DFT results

- ScGaAlN3 [Imm2, orthorhombic], -3% biaxial strain in the (001) plane: B1WC calculated lowest direct bandgap 2.773 eV
- GaAl3N2P2 [Pm, monoclinic]: revM06 calculated lowest direct bandgap 3.180 eV
- Si3Ge2Sn [I-4m2, tetragonal], at 1 GPa: r2SCAN+rVV10 calculated lowest direct bandgap 0.353 eV
- InAl5Sb6 [P3m1, trigonal]: M06-HF calculated lowest direct bandgap 5.420 eV
- In2Ga4P3Sb3 [P3m1, trigonal]: r2SCANh calculated lowest direct bandgap 0.445 eV
- La3O4Br [P4/mmm], on the lattice of Ac3O4Br: HSE06 hybrid DFT calculated lowest direct bandgap 4.311 eV
- Sc2InAlN4 [R3m, rhombohedral]: r2SCAN meta-GGA calculated lowest direct bandgap 2.011 eV
- SnSiGe2 [P-4m2, tetragonal], -0.75% biaxial strain in the (001) plane: SCAN calculated lowest direct bandgap 0.270 eV
- MgAg2SnTe4 [P-42m]: HSE06 hybrid DFT calculated lowest direct bandgap 0.537 eV
- NiO2F2 [P-1]: PBEsol+SOC calculated lowest direct bandgap 0.797 eV
- Cu2InGaTe4 [I-42m]: HSE06 hybrid DFT calculated lowest direct bandgap 0.819 eV, hole eff. mass (directional harmonic avg.) 0.188 mₑ; vs measured: Cu2InGaTe4 (alloy, I-42d): band gap = 1.27 eV (film, optical absorption)
- Rb2Sc2F4Br3Cl [I4mm, tetragonal], -1.5% biaxial strain in the (001) plane: HSE06 hybrid DFT calculated lowest direct bandgap 5.183 eV